| Formula | Symmetry | System | Functional | Remark | Result | observed |
|---|---|---|---|---|---|---|
| HgBeSi2As4 | I-4, no. 82 | temperature: 300 | Boltzmann equation in PET-MAD, on a structure that the potential relaxed and DFT didn't | - | average phonon thermal conductivity at room temperature from Boltzmann transport with an ML potential 11.11 W m-1 K-1; lattice thermal conductivity (LTC) along the highest-LTC direction, MLFF-based BTE, 300 K 11.77 W m-1 K-1; κ_L along the lowest-κ direction at room temperature (MLIP, BTE) 9.80 W m-1 K-1; MLIP-based Boltzmann-transport lattice thermal conductivity anisotropy (highest/lowest direction) at room temperature 1.20; average lattice thermal conductivity without isotope scattering at room temperature from the Boltzmann transport equation with a machine-learned interatomic potential 11.20 W m-1 K-1; average phonon linewidth-to-frequency ratio at room temperature from the Boltzmann transport equation with a machine-learned interatomic potential 0.58 % | - |
| PdTe2 | P-3m1, no. 164 | - | rev-vdW-DF2 | - | theoretical band gap 0.00 eV | band gap = 0 eV (a metal, no gap) |
| Zr4MgC3 | R-3m, no. 166 | - | r2SCAN | - | middle principal plasma frequency normalised by the highest 1; solar absorption efficiency of a flat surface 48 %; light transmittance τ_v of a layer of thickness 200 nm under daylight illumination 0.00 %; −ε′/ε″ (555 nm) 0.00; reflectance R at λ = 555 nm 50 %; reflectivity difference ΔR between polarisations at λ = 555 nm 11 points | - |
| Au3Ba2Si | Imm2, no. 44 | spin-orbit: if heavy | the bands' velocities (r2SCAN, with PBEsol's spin-orbit correction) | - | ħω_p (r2SCAN, incl. any SOC correction) 2.70 eV | - |
| InCdPS | R3m, no. 160 | - | evGW0 | - | theoretical band gap 1.73 eV | - |
| beta-U2Na2O7 | - | - | r2SCAN | - | G 39 GPa; modulus of elasticity in tension 98 GPa | - |
| InF3 | R-3c, no. 167 | - | HSE06 | - | theoretical min. direct gap 6.34 eV | band gap = 8.2 eV |
| sulvanite-type VCu3Se4(111) surface | - | - | r2SCAN+rVV10 | may be polar | surface energy γ 0.76 J/m² | - |